Rb3K2CuAsP (R-3m) (R-3m order with 0% unlike pairs) was studied in r²SCAN, where its volume equals 31.8 Å³ per atom.
Ta3Mo4 (R3m) was studied in vdW-DF3-opt1, where its theoretical bandgap energy equals 0.00 eV.
Nb3Zn2 (I4/mmm) (on the lattice of Nb3Au2) was studied in AM05, where its near-Fermi-level density of states (DOS, window half-width ≈ 0.2 eV) equals 0.841 states/eV per atom.
Within HSE, rhombohedral calcium iron bismuth oxide CaFe2BiO6 (R3, #146) (ferromagnetic configuration) is found to have a total magnetic moment per atom of 0.90 μ_B/atom.
Zn7S3Se4 (Imm2) (+1% biaxial strain in the (001) plane, other dimensions held) was studied in GGA-PBEsol, where its average electron effective mass equals 0.12 mₑ.
RuCo2NiAl4 (P4/mmm) was studied in GGA-PBEsol (remark: without LO-TO splitting), where its ω_max(Γ) equals 415 cm⁻¹.
orthorhombic ferrous molybdate (Cmcm, #63) (with the lattice vectors of CuMoO4) was studied in HSE, where its total magnetic moment per atom equals 0.67 μ_B/atom.
Sc2TaCo (Imm2) was studied in DFT-LDA, where its volume equals 17.0 Å³ per atom.
Within r²SCAN, trigonal strontium cadmium arsenide SrCd2As2 (P-3m1, #164) is found to have a volume of 25.9 Å³ per atom.
monoclinic Ni3As2Te2 (C2/m, #12) was studied in r²SCAN (remark: doubtful: the average over energy may be far from the value at the Fermi level itself, and can even change the other way), where its near-Fermi-level density of states (DOS, window half-width ≈ 0.2 eV) equals 0.527 states/eV per atom.
Within GGA-PBEsol, tetragonal calcium manganese phosphide CaMn2P2 (I4/mmm, #139) (+1% (001) biaxial strain, out-of-plane dimension fixed) is found to have a near-Fermi-level density of states (DOS, window half-width ≈ 0.2 eV) of 0.745 states/eV per atom, a spin polarization around the Fermi energy of -40.06 %, a highest spin moment of any atom of 0.999 μB, an E_MCA (positive: easy axis, negative: easy plane) of 0.041 meV per atom, a K_MCA (> 0 for an easy axis) of 0.446 MJ/m³ and a μ_orb of the most magnetic element of 0.010 μB. In the lab, CaMn2P2 (P-3m1) shows an ordered moment of 4.2 μB (for Mn, give or take 0.5, at a low temperature, by neutron diffraction, on a single crystal).
tetragonal Lu4ZrAg5 intermetallic (P4/mmm, #123) was studied in HSE, where its theoretical bandgap energy equals 0.00 eV.
rhombohedral titanium vanadium chromium nitride Ti3VCrN5 (R3m, #160) was studied in GGA-PBEsol, where its total magnetic moment per atom equals 0.20 μ_B/atom.
monoclinic Y2Si2Se7 (C2/m, #12) was studied in HSE, where its theoretical lowest direct band-gap energy E_dir equals 1.892 eV.
Within HSE12s, trigonal PdNiIn2Bi intermetallic (P3m1, #156) is found to have a theoretical bandgap energy of 0.00 eV.
tetragonal Ru2Cu7Al3 intermetallic (I-4m2, #119) (+1% biaxial strain parallel to (001)) was studied in PET-OMat-S (machine-learned potential), where its strain energy equals 0.371 meV per atom and its mean in-plane normal stress in the tension-positive convention equals 0.413 GPa.